LDA predicts that Ag2GaBSeS3 in P1, No. 1 (remark: doubtful) has a hole effective mass (harmonic mean over directions) of 0.681 m0.
r²SCAN gives ordered PbSe0.5S0.5 in C2/m, No. 12 (remark: doubtful) a hole effective mass (harmonic mean over directions) of 0.144 m0.
mTASK predicts that YAsS2 in Cm, No. 8 has a hole effective mass (harmonic mean over directions) of 1.472 m0.
WC predicts that ordered In0.5Ga0.25Al0.25Sb0.5P0.5 in P1, No. 1 has a hole effective mass (harmonic mean over directions) of 0.093 m0.
r²SCAN predicts that NaLiLaYTe4 in P2/m, No. 10 has a hole effective mass (harmonic mean over directions) of 0.653 m0, a highest phonon frequency at q = 0 for the cell used in the calculation of 198.1 1/cm and a mixing enthalpy with respect to P2/m Li2LaYTe4 and P2/m Na2LaYTe4 of -1.772 meV/atom.
r²SCAN predicts that KAlSe2 in I-42d has a hole effective mass (harmonic mean over directions) of 0.788 m0 and a highest phonon frequency at q = 0 for the cell used in the calculation of 378.7 1/cm.
LDA predicts that Cs2KTlF4 in Cm has a hole effective mass (harmonic mean over directions) of 0.902 m0 and a mixing enthalpy with respect to R3m Cs3TlF4 and R3m K3TlF4 of 34.80 meV/atom.
optB88-vdW gives CsLaTe2 in R-3m, No. 166 a hole effective mass (harmonic mean over directions) of 0.436 m0, a Voigt–Reuss–Hill shear modulus of 15.52 GPa, an E_Hill of 39.23 GPa, an elastic modulus C11 of 48.62 GPa and an elastic modulus C12 of 14.48 GPa.
PBEsol gives KTlS in P3m1, No. 156 a hole effective mass (harmonic mean over directions) of 1.052 m0, a Voigt–Reuss–Hill shear modulus of 8.61 GPa, an E_Hill of 22.27 GPa, an elastic modulus C11 of 31.11 GPa and an elastic modulus C12 of 10.50 GPa.
r²SCAN gives cubic CsCdCl3 in Pm-3m, No. 221 a hole effective mass (harmonic mean over directions) of 0.617 m0.
LDA gives ordered MgS0.25Te0.75 in Pmn21, No. 31 a hole effective mass (harmonic mean over directions) of 0.778 m0.
r²SCAN+D3(BJ)-ATM gives K2AuCuSe2 in C2/m, No. 12 a hole effective mass (harmonic mean over directions) of 0.400 m0.
r²SCAN+D3(BJ) gives RaAlInBr6 in R3, No. 146 (remark: doubtful) a hole effective mass (harmonic mean over directions) of 2.167 m0.
HISS gives Cu2InAlSe2S2 in P1 a hole effective mass (harmonic mean over directions) of 0.516 m0, a Voigt–Reuss–Hill shear modulus of 30.48 GPa, an E_Hill of 79.96 GPa, a highest phonon frequency at q = 0 for the cell used in the calculation of 435.6 1/cm, a mixing enthalpy with respect to I-4 Cu2InAlS4 and I-4 Cu2InAlSe4 of 4.663 meV/atom and a ν_VRH of 0.312.
SCAN+rVV10 predicts that YInO3 in Pna21, No. 33 has a hole effective mass (harmonic mean over directions) of 1.405 m0.
r²SCAN predicts that RbCsHgTe in F-43m, No. 216 has a hole effective mass (harmonic mean over directions) of 0.980 m0.
r²SCAN predicts that LuSc3GaN5 in R3m, No. 160 has a hole effective mass (harmonic mean over directions) of 0.586 m0.
WC gives K2MgSnTe4 in I-42m a hole effective mass (harmonic mean over directions) of 0.627 m0.
LDA predicts that ordered Ba0.5Ca0.5MoO4 in I-4, No. 82 (remark: doubtful) has a hole effective mass (harmonic mean over directions) of 2.340 m0.
r²SCAN-L gives TiSiO4 in Pnc2, No. 30 a hole effective mass (harmonic mean over directions) of 1.515 m0.
r²SCAN predicts that CaB2SiS6 in P1, No. 1 (remark: doubtful) has a hole effective mass (harmonic mean over directions) of 1.081 m0.
r²SCAN+rVV10 gives PbZn3S3Te in P3m1, No. 156 a hole effective mass (harmonic mean over directions) of 0.352 m0.
TASK gives ordered KNaSe0.5Te0.5 in P4mm, No. 99 (remark: doubtful) a hole effective mass (harmonic mean over directions) of 1.231 m0.
LDA gives MgGa2GeN4 in Pm, No. 6 a hole effective mass (harmonic mean over directions) of 1.214 m0.
PBEsol gives ordered CsNa0.5Li0.5Se in P-4m2, No. 115 a hole effective mass (harmonic mean over directions) of 0.967 m0, a Voigt–Reuss–Hill shear modulus of 10.39 GPa, an E_Hill of 26.70 GPa, an elastic modulus C11 of 36.02 GPa and an elastic modulus C12 of 11.39 GPa.
r²SCAN+SOC gives Ga3AlBP5 in R3m, No. 160 a hole effective mass (harmonic mean over directions) of 0.269 m0.
r²SCAN predicts that K2N3Br in P4/mbm, No. 127 (remark: doubtful) has a hole effective mass (harmonic mean over directions) of 1.951 m0.
r²SCAN gives H2AsPZrO6 in P3, No. 143 a hole effective mass (harmonic mean over directions) of 4.692 m0.
LDA predicts that CdGe2Cl6 in C2/m, No. 12 has a hole effective mass (harmonic mean over directions) of 1.415 m0.
WC predicts that half-Heusler YNiBi (at 2 GPa) (remark: doubtful: the gap is so narrow that the bands may be inverted) has a hole effective mass (harmonic mean over directions) of 0.193 m0. Experiment gives YNiBi (F-43m) at ambient pressure a hole mass of 0.4 m_e (powder, 300 K, density-of-states mass from Seebeck and Hall data).
HLE17 gives lithium niobate-type MgTiO3 a hole effective mass (harmonic mean over directions) of 2.199 m0.
optB88-vdW gives SrCaMgN6C6O6 in R3, No. 146 a hole effective mass (harmonic mean over directions) of 2.776 m0.